Simulation summary

GW (G₀W₀@r²SCAN) predicts that rubidium hexafluorotantalate [Fm$\bar{3}$m, No. 225] has a computed bandgap energy of 11.41 eV. r²SCAN+rVV10 gives HfSSe [Pmn2$_{1}$, No. 31] a computed bandgap energy of 1.10 eV. HISS+SOC gives tetradymite-type Hf$_{2}$PTe$_{2}$ a computed bandgap energy of 0.00 eV. HSE06 predicts that Ga3AlAs3Sb [R3m] has a computed bandgap energy of 0.68 eV. HISS predicts that monoclinic copper germanium sulfide (biaxial ε$_{∥}$ = +0.75%, (001) plane) has a computed bandgap energy of 2.01 eV. Experiment gives unstrained Cu2GeS3 (Cc) a band gap of 1.59 eV (exciton photoluminescence). LDA gives CdSnGeO2Br2 [Cm] a computed bandgap energy of 1.96 eV. r²SCANh predicts that ScAlN$_{2}$ (scandium aluminum nitride) [Pmmm, No. 47] has a computed bandgap energy of 1.71 eV. PBE0+SOC predicts that BaO$_{3}$ (barium oxide) [Aea2, No. 41] (at 7.5 GPa) has a computed bandgap energy of 5.79 eV. HSE06 predicts that BaLaCu$_{2}$Sn$_{2}$ intermetallic [P$\bar{3}$m1, No. 164] has a computed bandgap energy of 0.00 eV. HISS predicts that h-BN [P63/mmc] has a computed bandgap energy of 6.24 eV. Experiment gives BN (P63/mmc) a band gap of 6.1 eV (h-BN). M06 predicts that CdIn$_{2}$SiO$_{6}$ [R$\bar{3}$, No. 148] has a computed bandgap energy of 3.28 eV. PBEsol0 gives ScSeF [C2/m, No. 12] ((001) plane strained biaxially by +2.25%, remaining dimensions unchanged) a computed bandgap energy of 3.38 eV.